DFT results

[DFT-LDA] PtZnAl4 in I422, uniaxially strained by +0.8% along [001]: volume = 15.6 Å³/atom
[DFT-LDA] La2TiRuO6 in P4/mmm, pressurized to 8 GPa: computed band gap = 0.00 eV
[PW91] LaLuY2O6 in P3m1, (0001) plane strained biaxially by -2.25%, remaining dimensions unchanged: computed smallest direct gap = 4.070 eV
[DFT-LDA] Sn2S2SeTe in P3m1, +1.5% equibiaxial strain in (0001): density of states within about 0.2 eV of the Fermi level = 0.234 states/eV per atom, energy relative to the unstrained cell = 3.708 meV/atom, mean in-plane stress, positive in tension = 1.671 GPa
[GLLB-SC] Ga2AlAs3 in Imm2, -1% equibiaxial strain in (001): computed smallest direct gap = 1.777 eV
[DFT (PBE)] SnHgZnTe3 in P3m1: volume = 37.1 Å³/atom
[DFT (PBEsol)] MnP-type tungsten phosphide in Pnma: formation energy = -0.47 eV/atom
[HSE06@PBE] cesium peroxide (CsO) in Immm, pressurized to 4 GPa: computed band gap = 3.54 eV
[PET-OMat-S (machine-learned potential)] LiMgNdHg in F-43m (remark: not the ground state): formation energy = -0.25 eV/atom
[PET-MAD-S 1.6 (machine-learned potential)] Sc3Al2BN6 in P3m1: volume = 11.7 Å³/atom
[DFT (PBE)] KFe2PBr in I4mm, pressurized to 2 GPa: lattice constant a = 3.614 Å, lattice constant c = 15.11 Å, density = 4.405 g/cm³, mean distance to the nearest neighbour = 2.553 Å, mean distance from the Fe site to its 2 nearest neighbours = 2.293 Å
[rev-vdW-DF2] NbVO5 in Cm, +1.5% biaxial strain in the (001) plane (remark: doubtful): electron effective mass = 1.16 m_e
[r2SCAN meta-GGA] mercury(I) oxide (Hg2O) in Pn-3m: volume = 23.3 Å³/atom
[SevenNet-l3i5 (machine-learned potential)] TiGe2TaO6 in Fm-3m, pressurized to 16 GPa: volume = 11.6 Å³/atom
[DFT (PBEsol)] Ga5As4Sb in Cm, -1.5% uniaxial strain along [010]: volume = 23.6 Å³/atom
[DFT (PBE)] lanthana (La2O3) in P-3m1, fixed Gd2O3 cell: elastic constant C33 = 197.0 GPa, elastic constant C44 = 86.22 GPa, Poisson's ratio (Hill average) = 0.363, longitudinal speed of sound in a polycrystal = 6.084 km/s, transverse speed of sound in a polycrystal = 2.821 km/s, elastic Debye temperature = 388.2 K [measured: unstrained La2O3 (P-3m1): Debye temperature 433 K]
[DFT (PBE)] orthorhombic potassium niobate, uniaxially strained by -1% along [100]: static dielectric constant = 42.6 [measured: unstrained KNbO3 (perovskite, Amm2): static permittivity 700 (298 K)]
[DFT (PBE)] rock-salt lanthanum arsenide, +1.5% equibiaxial strain in (001): density = 5.824 g/cm³, mean distance to the nearest neighbour = 3.083 Å, shortest distance from As to its first shell of neighbours = 3.083 Å, longest distance from As to its first shell of neighbours = 3.144 Å, strain normal to the (001) plane = -0.458 %
[DFT-LDA] palladium silicide (Pd2Si) in P-62m, -3% equibiaxial strain in (0001): volume = 13.4 Å³/atom [measured: unstrained Pd2Si (P-62m): volume 13.94 Å³/atom (diffraction)]
[DFT (PBE)] Hg4Zn4S7Se in P3m1, fixed Cd4Zn4S7Se cell: computed band gap = 0.19 eV
[DFT (PBEsol)] Hf2VCN2 in P3m1: density of states within about 0.2 eV of the Fermi level = 0.390 states/eV per atom
[PET-OMat-S (machine-learned potential)] Co4Ni4Si3Ge in Pm, uniaxially strained by -2% along [010]: volume = 11.0 Å³/atom
[PET-OMat-S (machine-learned potential)] ZrTi3Ge4Si4 in C2: formation energy = -0.47 eV/atom
[GFN1-xTB (tight binding)] WMo2S6 in Cm, uniaxially strained by +1.5% along [010] (remark: doubtful: it relaxed to a cell whose proportions differ from the given one's by over 8%): energy relative to the unstrained cell = 1.872 meV/atom, uniaxial stress, positive in tension = 2.257 GPa
[DFT (PBE)] Li8HfO6 in R-3, uniaxially strained by +2% along [0001]: hole mass (harmonic mean over directions) = 1.562 m_e, energy relative to the unstrained cell = 1.560 meV/atom, uniaxial stress, positive in tension = 3.049 GPa
[MACE-MPA-0+D3(BJ) (machine-learned potential)] CdZnS2 in P63mc, +1% biaxial strain in the (10-10) plane: energy relative to the unstrained cell = 1.435 meV/atom, mean in-plane stress, positive in tension = 1.027 GPa
[SevenNet-l3i5 (machine-learned potential)] PNbS4 in I-4, -1% biaxial strain in the (001) plane: energy relative to the unstrained cell = 0.308 meV/atom, mean in-plane stress, positive in tension = -0.174 GPa
[DFT (PBEsol)] LiPd in P-6m2, +3% equibiaxial strain in (10-10) (remark: doubtful): lattice constant c = 4.267 Å [measured: unstrained LiPd (P-6m2): a = 2.767, c = 4.131 Å (diffraction)]
[DFT (PBEsol)] SrHfMo2P6 in Pma2, +1% biaxial strain in the (001) plane: longest distance from Sr to its first shell of neighbours = 3.315 Å, strain normal to the (001) plane = -0.562 %
[DFT (PBEsol)] ZrMoN2 in R-3m, [11-20]–[0001] shear strain: +5.4%: density of states within about 0.2 eV of the Fermi level = 0.552 states/eV per atom, mean Fermi velocity = 4.723 10⁵ m/s
[PET-MAD-S 1.6+D3(BJ) (machine-learned potential)] InGa5P5As in P3m1: volume = 21.2 Å³/atom
[MACE-MPA-0 (machine-learned potential)] CdHgPCl in Pmm2, -1.2% equibiaxial strain in (010): volume = 28.9 Å³/atom